DFT results

rhombohedral ordered Ga<sub>0.75</sub>Al<sub>0.25</sub>Sb (R3m) (-1% [0001] uniaxial strain) was studied in r2SCAN+D3(BJ), where its calculated E<sub>g</sub> equals 0.5 eV.
γ-copper(I) bromide (F-43m) was studied in SevenNet-0 (machine-learned potential), where its relative total energy (Pa-3 phase taken as zero) equals -46.65 meV per atom.
tetragonal NiCoAl<sub>2</sub> (P4/mmm) (at the lattice parameters of RuCoAl<sub>2</sub>) was studied in PBE, where its electronic density of states near the Fermi level (within about 0.2 eV) equals 0.417 states/eV per atom, its avg. Fermi velocity v<sub>F</sub> equals 5.221 10⁵ m/s, its spin polarization ratio near the Fermi energy equals 20.29 % and its maximum spin magnetic moment on a single atom equals 0.636 μ_B.
orthorhombic ordered Ta<sub>5</sub>Ge<sub>2.5</sub>Si<sub>0.5</sub> (Fmm2) was studied in MACE-MPA-0 (machine-learned potential), where its atomic volume equals 16 Å³/atom.
Within WC, monoclinic ZnInGaTe<sub>4</sub> (C2) is found to have a calculated lowest direct band-gap energy E<sub>dir</sub> of 0.939 eV.
Within PBE, zinc-blende aluminum arsenide (biaxially strained by -1.5% in the (001) plane) is found to have an atomic volume of 23 Å³/atom. In the lab, unstrained AlAs (F-43m) shows a volume of 22.67 Å³/atom (diffraction).
hexagonal silica (SiO<sub>2</sub>) (P6<sub>2</sub>22) was studied in HSE06, where its calculated lowest direct band-gap energy E<sub>dir</sub> equals 7.523 eV. Measurements on SiO2 (P42/mnm) find an optical gap of 8.75 eV (single crystal, 290 K, optical absorption threshold).
tetragonal ScZn<sub>2</sub>Ge (P4/mmm) was studied in SevenNet-0 (machine-learned potential), where its Voigt–Reuss–Hill shear modulus equals 21.07 GPa, its polycrystalline Young's modulus (Hill) equals 58.69 GPa, its elastic stiffness coefficient c<sub>11</sub> equals 125.2 GPa, its elastic stiffness coefficient c<sub>12</sub> equals 90.36 GPa, its elastic stiffness coefficient c<sub>13</sub> equals 72.70 GPa and its elastic stiffness coefficient c<sub>33</sub> equals 107.4 GPa.
Nb2Se5 (I4/mmm) was studied in PBEsol, where its atomic volume equals 39 Å³/atom.
Within GFN1-xTB (tight binding), tetragonal ordered In<sub>0.5</sub>Ga<sub>0.5</sub>P (P-4m2) is found to have an elastic stiffness coefficient c<sub>44</sub> of 40.60 GPa, a ν<sub>VRH</sub> of 0.312, a Vickers hardness (empirical model) of 4.673 GPa, a polycrystalline longitudinal sound velocity of 5.169 km/s, a polycrystalline transverse sound velocity of 2.700 km/s and a Θ<sub>D</sub> (elastic) of 311.3 K.
monoclinic IrPtGeSi (Pm) was studied in PBE, where its electronic density of states near the Fermi level (within about 0.2 eV) equals 0.148 states/eV per atom.
ZrSeTe (P-6m2) (+1% uniaxial strain along [11-20]) was studied in LDA, where its energy difference ΔE with respect to the unstrained lattice equals 0.209 meV per atom and its tension-positive uniaxial stress equals 0.441 GPa.
tetragonal BaPbZr<sub>2</sub>O<sub>6</sub> (P4/mmm) was studied in PBE, where its formation energy per atom equals -2.9 eV atom⁻¹.
ReO3-type tungsten trioxide (biaxially strained by -0.5% in the (001) plane) was studied in PBE (remark: doubtful), where its electron band mass equals 0.24 mₑ. Measurements on unstrained WO3 (P21/c) find an electron mass of 0.9 m_e (298 K, approximate value).
orthorhombic TaWCN (Pmm2) was studied in PBE, where its unit cell dimension a equals 2.871 Å, its lattice parameter b equals 2.955 Å, its c-axis lattice parameter equals 5.099 Å, its mass density equals 15.01 g/cc, its average nearest-neighbour interatomic distance equals 2.205 Å and its d<sub>min</sub>(Ta–first shell) equals 2.245 Å.
anatase titanium dioxide was studied in PBE, where its directional harmonic mean hole mass ⟨1/m<sub>h</sub>*⟩⁻¹ equals 1.486 mₑ. In experiments on it, the hole mass is 0.8 m_e (anatase, 298 K).